Calculated properties

crystal; symmetry; system; theory; remark; result; observed
tetragonal Sc₂FeRh₅B₂; P4/mbm; -; r²SCAN; -; spin polarisation of the current, negative for the minority spin 44 %; -
orthorhombic BaSmIr; Pbcm; -; PBEsol; 4f moments left out; net magnetic moment 0.00 μB per atom; -
CuRhSe2; P3m1; -; r²SCAN; -; "density 7.19 g/cm³; energy above competing phases 140 meV/atom; cohesive energy 3.88 eV/atom; states at Fermi level 0.18 per eV per atom"; -
CsCoO2; Pna21; -; r2SCAN+U; -; volume 18.1 Å³ per atom; -
half-Heusler ThNiSn; -; compare: elements; PBEsol; -; "volume in PBEsol 22.86 Å³ per atom; formation energy in PBEsol -0.689 eV per atom"; volume 23.35 Å³/atom (diffraction)
tetragonal KHI₂; I4/mcm; -; r2SCAN+rVV10; -; "density 3.67 g/cm³; energy above competing phases 11 meV/atom; cohesive energy 2.39 eV/atom"; -
hexagonal K₂NaSb; P6/mmm; -; PBE; -; net magnetic moment 0.00 μB per atom; -
orthorhombic TaOs₂B; Cmcm; -; PBE; -; "density 18.31 g/cm³; energy above competing phases 121 meV/atom; cohesive energy 8.09 eV/atom; states at Fermi level 0.74 per eV per atom"; -
trigonal Si₂O₃I₂; P321; -; PBE; -; formation energy -1.89 eV per atom; -
tetragonal CsCuZn₂Te₃; P4₂/mmc; -; r2SCAN+rVV10; -; net magnetic moment 0.00 μB per atom; -
hexagonal GaSe; P6₃mc; -; PBE; -; volume 28.7 Å³ per atom; volume 24.41 Å³/atom (diffraction)
orthorhombic Ta₂WB₄; Immm; -; PBE; -; bulk modulus 304 GPa; -
sanguite (KCuCl₃); -; -; r²SCAN; -; "density 2.86 g/cm³; energy above competing phases -15 meV/atom; cohesive energy 3.10 eV/atom"; density 2.86 g/cm³ (monoclinic)
orthorhombic RbCrCl₃; Cmcm; -; r2SCANh; -; theoretical band gap 2.19 eV; -
monoclinic Sr₂NiH₄; C2/c; -; r²SCAN; -; formation energy -0.54 eV per atom; -
hexagonal NaScO₂; P6₃/mmc; -; r²SCAN; -; formation energy -2.90 eV per atom; -